Crystal, Symmetry, Method, Average volume per atom [Å3/atom], observed
hcp Pb, #194, DFT-LDA, 29, volume 29.31 Å³/atom (diffraction)
ordered Si0.5Sn0.375Ge0.125, #6, PET-MAD-S 1.6 (machine-learned potential), 26, -
PtAgCu2 intermetallic, #25, GGA-PBEsol, 14, -
Ta6CN2, #162, r2SCAN meta-GGA, 13, -
manganese iridium germanide (MnIrGe2), #191, MACE-MPA-0 (machine-learned potential), 16, -
ordered Al1.5Ga0.5O3, #146, GGA-PBEsol, 9, -
monoclinic ZrO2, #14, PET-OMat-S (machine-learned potential), 12, volume 11.74 Å³/atom (diffraction)
ordered In0.2Ga0.4Al0.4P, #8, MACE-MPA-0 (machine-learned potential), 22, -
W12TaMo, P-1, GGA-PBE, 16, -
Ta, #229, r2SCAN meta-GGA, 18, volume 18.06 Å³/atom (diffraction)
zinc-blende InSb, #216, GGA-PBE, 37, volume 33.98 Å³/atom (diffraction)
aluminum gallium phosphide (AlGa2P3), #36, GGA-PBEsol, 21, -
layered α-LiAlO2, -, r2SCAN meta-GGA, 8, "LiAlO2 (P41212): volume 10.43 Å³/atom (345 K, diffraction)"
Y4SbAsS3, #187, r2SCAN meta-GGA, 26, -
ordered Cd0.4Hg0.6Se0.2Te0.8, #44, GGA-PBEsol, 33, -
MgCd2Pr intermetallic, #225, GGA-PBE, 25, -